Q: What does PBEsol give for monoclinic ordered La4PtSeTe0.5S1.5 (space group C2/m, no. 12) (-1.5% biaxial strain in the (100) plane)?
A: The mean atomic volume is 26.2 Å^3/atom.

Task: estimate the r²SCAN result for cubic ScNiSb (space group F-43m, no. 216) (on the lattice of LuNiSb).
Answer: mean nearest-neighbor separation 2.699 angstrom and average distance from the Sc site to its 4 nearest neighbors 2.699 angstrom

Q: What does r²SCAN+rVV10 give for monoclinic LaYbH2O4 (space group Pm, no. 6) (-0.8% biaxial strain in the (100) plane)?
A: The mean atomic volume is 11.5 Å^3/atom.

Q: What does r²SCAN give for orthorhombic molybdenum monoarsenide (MoAs) (space group Cmcm, no. 63)?
A: The ΔHf is -0.17 eV/atom.

Q: What does PET-OMat-S (machine-learned potential) give for SrCa2Cu9 (space group R-3m) (-1% biaxial strain in the (0001) plane)?
A: The elastic strain energy is 1.048 meV atom⁻¹ and the avg. in-plane stress (+ = tension) is -1.009 GPa.

Task: estimate the HSE06 result for trigonal Pb3MnBi2O9 (space group P-3m1, no. 164).
Answer: mean atomic volume 14.2 Å^3/atom

Task: estimate the PBEsol result for tetragonal Ti4CO2N (space group P4/mmm, no. 123).
Answer: mean atomic volume 9.5 Å^3/atom

Task: estimate the PET-OMat-S+D3(BJ) (machine-learned potential) result for CsHgGaF6 (space group P312) (+3% shear strain between [11-20] and [1-100]).
Answer: elastic strain energy 0.358 meV atom⁻¹ and shear component of the stress tensor 0.208 GPa

Task: estimate the LDA result for rosiaite-type nickel antimonate (space group P-31m, no. 162) (at 4.5 GPa).
Answer: max. atomic spin moment ms 1.594 Bohr magnetons
In experiments on NiSb2O6 (P42/mnm) at ambient pressure, the ordered moment is 1.6 μB (for Ni, 1.5 K, neutron powder diffraction).

Task: estimate the r²SCAN result for TiCo2NiSi5 (space group P3m1) (-0.8% uniaxial strain along [11-20]).
Answer: calculated band gap 0.00 eV

Task: estimate the LDA result for ilmenite-type zinc metastannate (-0.5% uniaxial strain along [0001]).
Answer: harmonic mean of the directional hole effective masses 2.103 m₀

Task: estimate the EAM (force field) result for monoclinic Ti10PdPt (space group C2/m, no. 12).
Answer: incompressibility 129 GPa